First-principles data

When ungemachite (K₃Na₈Fe(NO₃)₂(SO₄)₆·6H₂O) is calculated with r2SCAN+U+rVV10, the site moments (Fe) is 4.05 μB. When AgMnBr₆ in C2/m is calculated with r2SCAN+U+rVV10, the site moments (Mn) is 3.97 μB. We ran DFT (r2SCAN) on Ta₂MnRu₅B₂ in P4/mbm and found that its site moments (Ta) is -0.04 μB and its site moments (Mn) is 3.28 μB. We ran DFT (r2SCAN) on K₃GdSb₂O₆ in P3̄m1 and found that its site moments (Gd) is 6.85 μB. We ran DFT (r2SCAN) on Y2ZrCo9 in R-3m and found that its site moments (Y) is -0.29 μB and its site moments (Zr) is -0.49 μB. We ran DFT (r2SCAN) on Sr₃Rh₂O₇ in I4/mmm and found that its site moments (Rh) is 0.58 μB. Experiment gives V2O(PO4) (C2/c) an ordered moment of 1.4 μB (single crystal, for V, 4 K, single-crystal neutron diffraction). When beta-V₂O(PO₄) in I4₁/amd is calculated with r2SCAN+U, the site moments (V) is 1.92 μB. We ran DFT (r2SCAN) on TiTa4 in R-3m and found that its site moments (Ti) is 0.33 μB. We ran DFT (r2SCAN) on Hf₂Fe₃Ir in R3̄m and found that its site moments (Hf) is -0.38 μB, its site moments (Fe) is 2.68 μB and its site moments (Ir) is 0.41 μB. When Ba₂Sr₃Mg₄ in P3̄m1 is calculated with DFT (r2SCAN), the site moments (Ba) is 0.04 μB. When Na₆Ca₃Mn(CO₃)₆F₂ in P1 is calculated with r2SCAN+U, the site moments (Mn) is 4.20 μB. When Co₃NiPt₄ in I4/mmm is calculated with DFT (r2SCAN), the site moments (Ni) is 0.96 μB and the site moments (Pt) is 0.41 μB. When Na₆AgBr₈ in Fm3̄m is calculated with r2SCAN+rVV10, the site moments (Ag) is 0.29 μB. We ran r2SCAN+rVV10 on Tl₃U₃SnS₈ in R3̄m and found that its site moments (U) is 2.13 μB. We ran DFT (r2SCAN) on Ti₂CoGa₃ in P6₃/mmc and found that its site moments (Ti) is 0.78 μB, its site moments (Co) is 1.00 μB and its site moments (Ga) is -0.04 μB. We ran r2SCAN+U on La₃CoO₆ in Cmc2₁ and found that its site moments (Co) is 2.78 μB. When CrRh5Pd2 in I4/mmm is calculated with DFT (r2SCAN), the site moments (Cr) is 2.53 μB and the site moments (Pd) is -0.21 μB. We ran r2SCAN+rVV10 on Cs₂RbUBr₈ in P2/m and found that its site moments (U) is 1.23 μB. We ran DFT (r2SCAN) on Mg6CoGa2 in Imm2 and found that its site moments (Co) is 1.40 μB. When RbTcCl₆ in R3̄m is calculated with r2SCAN+rVV10, the site moments (Tc) is 1.50 μB. We ran r2SCAN+rVV10 on Cs₂NaCrAs₂ in Ibam and found that its site moments (Cr) is 3.15 μB and its site moments (As) is -0.17 μB. When UNp4S10 in I4/m is calculated with DFT (r2SCAN), the site moments (U) is 1.83 μB and the site moments (Np) is 3.00 μB. When La₃ScGe₂ in Immm is calculated with DFT (r2SCAN), the site moments (Sc) is 0.39 μB and the site moments (Ge) is -0.06 μB. We ran DFT (r2SCAN) on Cs3K2PuF9 in P-3m1 and found that its site moments (Pu) is 3.50 μB. When CuFeCm₂O₆ in P2₁/c is calculated with r2SCAN+U, the site moments (Cu) is -0.87 μB and the site moments (Fe) is 3.79 μB. We ran r2SCAN+U on AcMn₂O₆ in P3̄1m and found that its site moments (Mn) is 2.47 μB and its site moments (O) is -0.11 μB. When KNiFe₂Br₈ in P1 is calculated with r2SCAN+U+rVV10, the site moments (Ni) is -1.60 μB. In the lab, CoPd (phase not stated) shows an ordered moment of 1.97 μB (for Co, neutron diffraction) and an ordered moment of 0.35 μB (for Pd, neutron diffraction). When CoPd in Pmma is calculated with DFT (r2SCAN), the site moments (Co) is 2.22 μB and the site moments (Pd) is 0.35 μB. When CsBe₂UCl₈ in R3̄ is calculated with r2SCAN+U, the site moments (U) is 2.73 μB. We ran DFT (r2SCAN) on Na4CeIn3S8 in R-3m and found that its site moments (Ce) is 0.97 μB. When Cr₃FeAl₂ in P4mm is calculated with DFT (r2SCAN), the site moments (Fe) is 2.75 μB. We ran DFT (r2SCAN) on Mn₂Fe₃Zn in P4/mmm and found that its site moments (Zn) is -0.09 μB.